Calculated properties

r2SCAN+U run on CuMn2O3 (P-1) finished: bulk modulus = 131 GPa
r2SCAN+rVV10 run on CdFr2MgNd2Po6 (No. 38) finished: bulk modulus = 19 GPa
r2SCAN+D4 run on As2PoTe2 (No. 166) finished: bulk modulus = 30 GPa
r2SCAN run on LiSc2O3 (Cmcm) finished: bulk modulus = 168 GPa
r2SCAN run on copper disulphide (No. 12) finished: bulk modulus = 80 GPa; vs expt.: CuS2 (Pa-3): bulk modulus 98.8 GPa (powder, X-ray diffraction to 7 GPa)
r2SCAN+U run on anatase titanium(IV) oxide (No. 141) finished: bulk modulus = 198 GPa; vs expt.: bulk modulus 183 GPa (anatase)
r2SCAN+U run on CoNaNiO6V (No. 5) finished: bulk modulus = 70 GPa
r2SCAN run on ReTi (No. 221) finished: bulk modulus = 241 GPa
r2SCAN run on scandium sesquitelluride (No. 167) finished: bulk modulus = 52 GPa
r2SCAN run on Au2ScZn (No. 225) finished: bulk modulus = 122 GPa
r2SCAN run on Ta2NiC2 (I4/mmm) finished: bulk modulus = 281 GPa
r2SCAN run on AlMn4Ti4 (No. 148) finished: bulk modulus = 55 GPa
r2SCAN run on dimagnesium silicate (No. 65) finished: bulk modulus = 152 GPa; vs expt.: Mg2SiO4 (forsterite (α)): bulk modulus 129 GPa (298 K, adiabatic)
r2SCAN+rVV10 run on In3NbSn (No. 166) finished: bulk modulus = 73 GPa
r2SCAN run on GeLi2Mn2O5 (No. 8) finished: bulk modulus = 84 GPa
r2SCAN+rVV10 run on SrCaScO3Cl (P4/nmm) finished: bulk modulus = 91 GPa
r2SCAN run on MnP-type RhSb finished: bulk modulus = 147 GPa
r2SCAN run on gallium sesquitelluride (No. 44) finished: bulk modulus = 26 GPa
r2SCAN+U run on O4TiV2 (No. 10) finished: bulk modulus = 142 GPa
r2SCAN+rVV10 run on stannite Cu2HgSiTe4 (I-42m) finished: bulk modulus = 57 GPa
r2SCAN run on Sc6Ni8Ir8Si7 (Fm-3m) finished: bulk modulus = 204 GPa
r2SCAN run on Co3Ru4Ta (No. 229) finished: bulk modulus = 231 GPa
r2SCAN+U run on Cu3KMg2O12Ru2 (No. 201) finished: bulk modulus = 172 GPa
r2SCAN run on B3 beryllium monosulfide finished: bulk modulus = 97 GPa; vs expt.: bulk modulus 105 GPa
PBEsol run on As2Be2O7 (No. 65) finished: bulk modulus = 172 GPa
r2SCAN run on LiMn3N (No. 221) finished: bulk modulus = 95 GPa
PBEsol run on Co2InTi (No. 225) finished: bulk modulus = 181 GPa
r2SCAN+U+rVV10 run on CuFeO5Sc2 (No. 187) finished: bulk modulus = 176 GPa
r2SCAN run on BeB2C2 (Pm) finished: bulk modulus = 181 GPa
r2SCAN+U run on Bi6Fe4O15 (No. 1) finished: bulk modulus = 61 GPa
r2SCAN run on CuSi2P3 (Imm2), no spin finished: bulk modulus = 106 GPa
r2SCAN+rVV10 run on Bi2Cs3LaSe6 (No. 12) finished: bulk modulus = 37 GPa